MACE-MPA-0 (machine-learned potential) predicts that V5RhIn2 (P-4m2) has an elastic stiffness coefficient c<sub>44</sub> of 26.05 GPa, a Poisson's ratio (Voigt–Reuss–Hill average) of 0.360, a longitudinal acoustic velocity (polycrystalline average) of 4.778 km s⁻¹, a transverse elastic wave velocity in the polycrystal of 2.237 km s⁻¹ and a Debye temperature from elastic wave velocities of 302.1 K.

QSGW predicts that ZrS2 (P63mc) has a theoretical lowest direct band-gap energy E<sub>dir</sub> of 2.910 eV.

TASK gives MnTe (P4<sub>2</sub>/mnm, No. 136) (using the ZnTe cell parameters) a net spin moment of 2.50 μB/atom.

AM05 gives CrB-type YSi (Cmcm, No. 63) a theoretical E<sub>g</sub> of 0.00 eV. Measurements on it find a band gap of 0 eV (metallic, no gap).

HSE06+D3(BJ) predicts that C28H24N2O4S4 (P-1) (at 1.5 GPa) (remark: doubtful: the cell isn't fully relaxed) has a theoretical E<sub>g</sub> of 1.67 eV.

MS1 predicts that SnPu (Fm-3m, No. 225) (remark: not the ground state) has a net spin moment of 2.66 μB/atom.

HLE17 predicts that In<sub>2</sub>Te (Cmcm, No. 63) (at a pressure of 2 GPa) has a D(E) averaged from about 0.2 eV below to about 0.2 eV above E<sub>F</sub> of 0.337 states/eV per atom.

PET-OMat-S+D3(BJ) (machine-learned potential) gives CuSbSeTe (R-3m, No. 166) an incompressibility of 43 GPa.

DFT-HSE06 gives HfMnCu<sub>2</sub>S<sub>4</sub> (I-42m, No. 121) (+1% equibiaxial strain in (010)) a lattice constant a of 7.950 Å, a lattice parameter b of 7.797 Å, a lattice parameter c of 10.86 Å, a mass per unit volume of 4.823 g/cm3, a mean NN distance of 2.374 Å and a shortest Hf–neighbor distance in the first coordination shell of 2.406 Å.

DFT-HSE06 predicts that TaKO<sub>3</sub> (Pm-3m, No. 221) (-2% equibiaxial strain in (110)) has a theoretical E<sub>g</sub> of 3.49 eV. Measurements on unstrained TaKO3 (cubic perovskite, Pm-3m) find a band gap of 3.57 eV (electroreflectance).

DFT-r2SCAN predicts that SnFe<sub>3</sub> (P6<sub>3</sub>/mmc, No. 194) has a net spin moment of 1.89 μB/atom. Measurements on it find a saturation moment per atom of 1.7 μB (single crystal, 2 K, SQUID magnetometry).

PET-OMAD-S (machine-learned potential) predicts that PtCu<sub>4</sub>Ag<sub>2</sub> (Imm2, No. 44) (+3.6% strain applied along the [100] axis) has an energy relative to the unstrained structure of 4.388 meV/atom and a σ (uniaxial, tension positive) of 2.432 GPa.

DFT (LDA) predicts that TaRu3 (I4/mmm) has a D(E) averaged from about 0.2 eV below to about 0.2 eV above E<sub>F</sub> of 1.062 states/eV per atom and an average band velocity magnitude at E<sub>F</sub> of 4.285 10⁵ m/s.

DFT-PBEsol gives MoCd6 (Fm-3m) a Voigt–Reuss–Hill shear modulus of 40.10 GPa, a VRH-averaged elastic modulus E of 104.2 GPa, an elastic stiffness coefficient c<sub>11</sub> of 119.9 GPa, an elastic stiffness coefficient c<sub>12</sub> of 69.89 GPa, an elastic stiffness coefficient c<sub>44</sub> of 55.05 GPa and a Poisson's ratio (Voigt–Reuss–Hill average) of 0.299.

DFT-HSE06 predicts that Al<sub>6</sub>Pt<sub>2</sub>CoRu (P3m1, No. 156) has a lowest optical phonon frequency at Γ (imaginary shown as negative) of 69.94 cm^-1.

DFT-HSE06 predicts that CrRbSe<sub>2</sub> (C2/c, No. 15) has a highest spin magnetic moment among all atomic sites of 2.625 μB.

DFT-HSE06 predicts that Sc2FeAl4Sn2 (I4/mmm) has a theoretical E<sub>g</sub> of 0.00 eV.

PET-OMAD-S (machine-learned potential) gives In<sub>2</sub>Ti<sub>6</sub>N (P-3m1, No. 164) a formation energy per atom of -0.65 eV/atom.

DFT-r2SCAN predicts that Sn2Cd3SeTe4 (Cm) has an average electron effective mass of 0.80 m_0.

r²SCAN+rVV10 gives TiIr2Al5 (I4/mmm) an atomic volume of 14.8 A^3/atom.

DFT-r2SCAN predicts that MoSi2-type PdTi<sub>2</sub> (I4/mmm, No. 139) (+0.5% strain applied along the [001] axis) has a lattice constant a of 3.098 Å, a lattice parameter c of 9.996 Å, a mass per unit volume of 7.000 g/cm3, a mean NN distance of 2.736 Å, a shortest Pd–neighbor distance in the first coordination shell of 2.736 Å and a longest Pd bond length in the first coordination shell of 2.736 Å. Measurements on unstrained PdTi2 (I4/mmm) find a = 3.09, c = 10.054 Å (X-ray powder diffraction).

DFT-r2SCAN gives AlB<sub>4</sub>NP<sub>4</sub> (R3m, No. 160) (at a pressure of 10 GPa) a D(E) averaged from about 0.2 eV below to about 0.2 eV above E<sub>F</sub> of 0.166 states/eV per atom.

N12 gives VNiCoGa (F-43m) (on the lattice of VIrCoGa) a D(E) averaged from about 0.2 eV below to about 0.2 eV above E<sub>F</sub> of 1.240 states/eV per atom, an average band velocity magnitude at E<sub>F</sub> of 1.599 10⁵ m/s, a spin polarization near E<sub>F</sub> of -29.62 % and a highest spin magnetic moment among all atomic sites of 0.598 μB.

BEEF-vdW gives InCaF<sub>6</sub> (Fm-3m, No. 225) (+1.5% equibiaxial strain in (001)) (remark: doubtful: the average over energy may be far from the value at the Fermi level itself, and can even change the other way) a D(E) averaged from about 0.2 eV below to about 0.2 eV above E<sub>F</sub> of 1.742 states/eV per atom.

SevenNet-l3i5 (machine-learned potential) predicts that GdSbSO2 (Cm) (remark: without LO-TO splitting) has a highest-frequency Γ mode without LO–TO splitting of 517 cm^-1.

r²SCAN+D3(BJ) gives HAlS<sub>2</sub> (Pmn2<sub>1</sub>, No. 31) a formation energy per atom of -0.90 eV/atom.

DFT-HSE06 predicts that HfO<sub>2</sub> (Pmn2<sub>1</sub>, No. 31) (sheared by +2.25% between the [100] and [010] axes) has an average electron effective mass of 1.04 m_0.

HISS predicts that IrSr<sub>6</sub>O (P-31m, No. 162) (-0.8% strain applied along the [0001] axis) has an atomic volume of 40.3 A^3/atom.

DFT-PBEsol gives VTaNb<sub>3</sub>N<sub>5</sub> (Cm, No. 8) (+2% equibiaxial strain in (001)) a theoretical E<sub>g</sub> of 0.00 eV.

rVV10 gives HfTiS2Se2 (Cm) (remark: without LO-TO splitting) a highest-frequency Γ mode without LO–TO splitting of 311 cm^-1.

DFT-r2SCAN predicts that Mg<sub>7</sub>Se<sub>5</sub>Te<sub>2</sub> (R3m, No. 160) (+1% strain applied along the [11-20] axis) has a lattice constant a of 4.297 Å, a lattice parameter c of 73.77 Å, a mass per unit volume of 3.439 g/cm3, a mean NN distance of 2.599 Å, a shortest Mg–neighbor distance in the first coordination shell of 2.571 Å and a longest Mg bond length in the first coordination shell of 2.790 Å.

DFT-r2SCAN gives Ga<sub>2</sub>Cu<sub>2</sub>ZrHf (P-6m2, No. 187) (-1% strain applied along the [0001] axis) a mean transverse normal strain of 0.317 %.